DFT results

With GGA-PBEsol, we obtain for monoclinic aluminum antimonate [No. 13] a cell volume per atom of 10.1 Å3/atom.

With SCAN+rVV10, we obtain for beta-vanadium pentoxide a cell volume per atom of 11.0 Å3/atom. In experiments on V2O5 (Pmmn), the volume is 12.80 Å³/atom (292 K, diffraction).